Simulation summary

Task: estimate the r2SCAN+SOC result for LaInSiGe (P3m1).
Answer: DOS within ~0.4 eV of E_F 0.346 states/eV per atom

Task: estimate the OFR2 result for hexagonal Fe₃Sn (uniaxial [11̄00] strain of +1%).
Answer: DOS within ~0.2 eV of E_F 0.563 states/eV per atom, spin polarisation in the vicinity of the Fermi level -2.03 %, max. atomic spin moment m_s 2.388 Bohr magnetons, E(ε) − E(0) 0.446 meV/atom and uniaxial stress (tension positive) 1.204 GPa
In the lab, unstrained Fe3Sn (D0_19, P63/mmc) shows an ordered moment of 2.27 μB (for Fe, 77 K).

Q: What does PET-OMat-S (machine-learned potential) give for Ni2CuSn (I4/mmm)?
A: The elastic constant C44 is 78.95 GPa, the isotropic Poisson ratio (VRH) is 0.361, the polycrystalline longitudinal sound velocity is 4.740 km/s, the transverse acoustic velocity v_T in polycrystalline form is 2.212 km/s and the Debye temperature from elastic constants is 313.2 K.

Q: What does r2SCAN+D4 give for Li₂MgZnH₆ (R3) (at 6 GPa)?
A: The orientationally averaged electronic relative permittivity ε_r,∞ is 4.465, the mean long-wavelength refractive index is 2.113 and the refractive index difference n_e − n_o is 0.029.

Q: What does hybrid DFT (HSE06) give for YAlSi (P6̄2m) (remark: doubtful: it includes the strain energy of another functional's geometry)?
A: The ΔE_f is -0.62 eV per atom.

Q: What does DFT (r2SCAN) give for Hf₂NbRh₆Zn₃ (Immm) (uniaxial [010] strain of -0.75%)?
A: The DOS within ~0.4 eV of E_F is 0.417 states/eV per atom, the E(ε) − E(0) is 0.216 meV/atom and the uniaxial stress (tension positive) is -0.753 GPa.

Q: What does DFT-LDA give for Zr₂MoRu (Fm3̄m)?
A: The DOS within ~0.2 eV of E_F is 1.031 states/eV per atom and the mean Fermi velocity ⟨v_F⟩ is 4.656 10⁵ m/s.

Q: What does SCAN+rVV10 give for 1T-PtS2 (P-3m1) (-1.5% biaxial strain in the (10-10) plane)?
A: The mean atomic volume is 18.5 A^3/atom.
As measured, unstrained PtS2 (P-3m1) has a volume of 18.26 Å³/atom (diffraction).

Q: What does DFT (PBEsol) give for Sn₄GeSi₃ (Cm)?
A: The incompressibility is 60 GPa.

Q: What does PET-OMat-S (machine-learned potential) give for In₄GaP₂As₃ (R3m)?
A: The elastic constant C44 is 25.06 GPa, the isotropic Poisson ratio (VRH) is 0.269, the Vickers hardness H_V from an empirical formula is 4.323 GPa, the polycrystalline longitudinal sound velocity is 4.266 km/s, the transverse acoustic velocity v_T in polycrystalline form is 2.399 km/s and the Debye temperature from elastic constants is 264.2 K.

Q: What does BKS (force field) give for SiO2 (Cc) (+1.6% biaxial strain in the (010) plane) (remark: doubtful: it relaxed to a cell whose proportions differ from the given one's by over 8%)?
A: The mean atomic volume is 15.1 A^3/atom.
Experiment gives unstrained SiO2 (Cc) a volume of 14.74 Å³/atom (diffraction).

Task: estimate the optB88-vdW result for TaTiMo₄ (P3̄m1).
Answer: ΔE_f -0.12 eV per atom

Task: estimate the rVV10 result for TiPt₂S₂Se₄ (P3m1) (ε_biax = -1.5% in the (0001) plane).
Answer: mean atomic volume 21.2 A^3/atom

Q: What does hybrid DFT (HSE06) give for SrTeF6 (C2/m)?
A: The mean atomic volume is 22.7 A^3/atom.

Task: estimate the optB86b-vdW result for Zr₆Ga₂FeN₃ (C2/m) (remark: doubtful: it includes the strain energy of another functional's geometry).
Answer: ΔE_f -1.12 eV per atom

Task: estimate the hybrid DFT (HSE06) result for Pt₃Al (P6̄m2).
Answer: ΔE_f -0.61 eV per atom
In experiments on Pt3Al (P4/mbm), the formation enthalpy is -280 kJ/mol (quoted from the de Boer 1988 and Pretorius 1991 compilations).